{"formula": "Ga2Rh4VTi", "sg": "P4/mmm", "xc": "DFT (PBE)", "max. atomic moment [μB]": 1.29, "volume magnetization μ_0M [T]": 0.20, "absolute value of the spin polarization at E_F [%]": 55, "lowest energy among non-FM spin configurations, referenced to FM [meV per magnetic atom]": 11}
{"formula": "Co2Li3O5", "sg": "P-1", "xc": "r2SCAN+U", "max. atomic moment [μB]": 0.97, "volume magnetization μ_0M [T]": 0.15, "lowest energy among non-FM spin configurations, referenced to FM [meV per magnetic atom]": 6}
{"formula": "WCrI2Cl4", "sg": "P-1", "xc": "r2SCAN meta-GGA", "max. atomic moment [μB]": 2.59, "volume magnetization μ_0M [T]": 0.00, "lowest energy among non-FM spin configurations, referenced to FM [meV per magnetic atom]": -176}
{"formula": "NpCoBa2O6", "sg": "Fm-3m", "xc": "r2SCAN meta-GGA", "max. atomic moment [μB]": 2.48, "volume magnetization μ_0M [T]": 0.32, "lowest energy among non-FM spin configurations, referenced to FM [meV per magnetic atom]": 30}
{"formula": "alpha-FePO4", "sg": "P3121", "experiment": "FePO4 (Pnma): ordered moment 4.15 μB (for Fe, at 2 K, by neutron diffraction, on a powder)", "xc": "DFT (PBE)", "max. atomic moment [μB]": 3.60, "volume magnetization μ_0M [T]": 0.00, "lowest energy among non-FM spin configurations, referenced to FM [meV per magnetic atom]": -49}
{"formula": "GdNaRb2Cl6", "sg": "I4/m", "xc": "r2SCAN+rVV10", "remark": "the magnetic order is undecided", "max. atomic moment [μB]": 6.94, "volume magnetization μ_0M [T]": 0.28, "lowest energy among non-FM spin configurations, referenced to FM [meV per magnetic atom]": 0.0}
{"formula": "SnTaS3", "sg": "Pma2", "xc": "r2SCAN meta-GGA", "max. atomic moment [μB]": 0.12, "volume magnetization μ_0M [T]": 0.01, "absolute value of the spin polarization at E_F [%]": 16, "lowest energy among non-FM spin configurations, referenced to FM [meV per magnetic atom]": 3}
{"formula": "TaMnTe4", "sg": "P-3m1", "xc": "r2SCAN+rVV10", "remark": "the magnetic order is undecided", "max. atomic moment [μB]": 3.56, "volume magnetization μ_0M [T]": 0.24, "absolute value of the spin polarization at E_F [%]": 28, "lowest energy among non-FM spin configurations, referenced to FM [meV per magnetic atom]": 2}
{"formula": "SnMn2O6", "sg": "P42/mnm", "xc": "r2SCAN meta-GGA", "max. atomic moment [μB]": 2.46, "volume magnetization μ_0M [T]": 0.00, "lowest energy among non-FM spin configurations, referenced to FM [meV per magnetic atom]": -41}
{"formula": "Cu5FeBaP2", "sg": "P4/mmm", "xc": "r2SCAN+rVV10", "max. atomic moment [μB]": 2.78, "volume magnetization μ_0M [T]": 0.00, "absolute value of the spin polarization at E_F [%]": 0.0, "lowest energy among non-FM spin configurations, referenced to FM [meV per magnetic atom]": -93}
{"formula": "GdAlO3", "sg": "Imma", "experiment": "GdAlO3 (Pnma): ordered moment 6.1 μB (for Gd, below 0.83 of the Néel temperature, neutron diffraction)", "xc": "DFT (PBE)", "max. atomic moment [μB]": 6.80, "volume magnetization μ_0M [T]": 0.00, "lowest energy among non-FM spin configurations, referenced to FM [meV per magnetic atom]": -3.4}
{"formula": "MnLiO2", "sg": "I-42d", "experiment": "MnLiO2 (Pmmn): ordered moment 3.69 μB (for Mn, 11 K, neutron powder diffraction)", "xc": "r2SCAN meta-GGA", "max. atomic moment [μB]": 3.04, "volume magnetization μ_0M [T]": 0.00, "lowest energy among non-FM spin configurations, referenced to FM [meV per magnetic atom]": -86}
{"formula": "Ga2ZnCo2", "sg": "C2/m", "xc": "r2SCAN meta-GGA", "max. atomic moment [μB]": 1.33, "volume magnetization μ_0M [T]": 0.00, "absolute value of the spin polarization at E_F [%]": 0.0, "lowest energy among non-FM spin configurations, referenced to FM [meV per magnetic atom]": -34}
{"formula": "K5Cu3Cl9", "sg": "I4mm", "xc": "r2SCAN+rVV10", "max. atomic moment [μB]": 0.40, "volume magnetization μ_0M [T]": 0.03, "lowest energy among non-FM spin configurations, referenced to FM [meV per magnetic atom]": 1}
{"formula": "Cr2BF9", "sg": "P4132", "xc": "r2SCAN+U+rVV10", "remark": "the magnetic order is undecided", "max. atomic moment [μB]": 2.42, "volume magnetization μ_0M [T]": 0.47}
{"formula": "FeTlO3", "sg": "P63/mmc", "xc": "r2SCAN+rVV10", "max. atomic moment [μB]": 3.70, "volume magnetization μ_0M [T]": 0.00, "lowest energy among non-FM spin configurations, referenced to FM [meV per magnetic atom]": -235}
{"formula": "NiFe5O8", "sg": "C2/m", "xc": "r2SCAN+U", "max. atomic moment [μB]": 3.97, "lowest energy among non-FM spin configurations, referenced to FM [meV per magnetic atom]": -197}
{"formula": "Ni5O6", "sg": "C2/m", "xc": "r2SCAN+U", "max. atomic moment [μB]": 1.66}
{"formula": "Sr2Mn4GeP3", "sg": "P3m1", "xc": "r2SCAN meta-GGA", "max. atomic moment [μB]": 3.95, "volume magnetization μ_0M [T]": 0.04, "absolute value of the spin polarization at E_F [%]": 22, "lowest energy among non-FM spin configurations, referenced to FM [meV per magnetic atom]": -275}
{"formula": "RuCoO4", "sg": "I41md", "xc": "r2SCAN+U", "max. atomic moment [μB]": 1.03, "volume magnetization μ_0M [T]": 0.06, "absolute value of the spin polarization at E_F [%]": 33, "lowest energy among non-FM spin configurations, referenced to FM [meV per magnetic atom]": -15}
{"formula": "YbOI", "sg": "P4/nmm", "xc": "r2SCAN+rVV10", "remark": "the magnetic order is undecided", "max. atomic moment [μB]": 0.86, "volume magnetization μ_0M [T]": 0.16, "absolute value of the spin polarization at E_F [%]": 69, "lowest energy among non-FM spin configurations, referenced to FM [meV per magnetic atom]": 0.0}
{"formula": "FeLiRb2F6", "sg": "Fm-3m", "xc": "r2SCAN+U", "max. atomic moment [μB]": 4.10, "volume magnetization μ_0M [T]": 0.00, "lowest energy among non-FM spin configurations, referenced to FM [meV per magnetic atom]": -1}
{"formula": "NiPbO3", "sg": "R3c", "xc": "r2SCAN+U", "max. atomic moment [μB]": 1.67, "volume magnetization μ_0M [T]": 0.00, "lowest energy among non-FM spin configurations, referenced to FM [meV per magnetic atom]": -45}
{"formula": "Ga8Np3", "sg": "P6/mmm", "xc": "r2SCAN meta-GGA", "max. atomic moment [μB]": 3.89, "volume magnetization μ_0M [T]": 0.65, "absolute value of the spin polarization at E_F [%]": 8, "lowest energy among non-FM spin configurations, referenced to FM [meV per magnetic atom]": 56}
{"formula": "hexagonal FeSe", "xc": "r2SCAN meta-GGA", "max. atomic moment [μB]": 3.29, "volume magnetization μ_0M [T]": 0.00, "absolute value of the spin polarization at E_F [%]": 0.0, "lowest energy among non-FM spin configurations, referenced to FM [meV per magnetic atom]": -179}
{"formula": "Ta3VO6", "sg": "P1", "xc": "DFT (PBE)", "max. atomic moment [μB]": 1.35, "volume magnetization μ_0M [T]": 0.00, "lowest energy among non-FM spin configurations, referenced to FM [meV per magnetic atom]": -4}
{"formula": "Fe4LuSi2", "sg": "P42/mnm", "xc": "r2SCAN meta-GGA", "max. atomic moment [μB]": 2.53, "volume magnetization μ_0M [T]": 1.11, "absolute value of the spin polarization at E_F [%]": 21, "lowest energy among non-FM spin configurations, referenced to FM [meV per magnetic atom]": 18}
{"formula": "high-temperature hexagonal CuCsCl3", "experiment": "CuCsCl3 (phase not stated): ordered moment 0.58 μB (for Cu, 4.2 K, neutron diffraction)", "xc": "r2SCAN meta-GGA", "max. atomic moment [μB]": 0.59, "volume magnetization μ_0M [T]": 0.09, "absolute value of the spin polarization at E_F [%]": 100, "lowest energy among non-FM spin configurations, referenced to FM [meV per magnetic atom]": 1}
{"formula": "Rb2KMoF6", "sg": "Fm-3m", "xc": "r2SCAN meta-GGA", "remark": "the magnetic order is undecided", "max. atomic moment [μB]": 1.70, "volume magnetization μ_0M [T]": 0.19, "lowest energy among non-FM spin configurations, referenced to FM [meV per magnetic atom]": 0.0}
{"formula": "FeHg2Ca2O5", "sg": "C2/m", "xc": "r2SCAN+U", "max. atomic moment [μB]": 3.70, "volume magnetization μ_0M [T]": 0.00, "lowest energy among non-FM spin configurations, referenced to FM [meV per magnetic atom]": -103}
{"formula": "VYLiO4", "sg": "Pbcm", "xc": "r2SCAN+U", "max. atomic moment [μB]": 0.70, "volume magnetization μ_0M [T]": 0.00, "lowest energy among non-FM spin configurations, referenced to FM [meV per magnetic atom]": -54}
{"formula": "NiK3O3", "sg": "C2/m", "xc": "r2SCAN+rVV10", "max. atomic moment [μB]": 1.78, "volume magnetization μ_0M [T]": 0.00, "lowest energy among non-FM spin configurations, referenced to FM [meV per magnetic atom]": -4}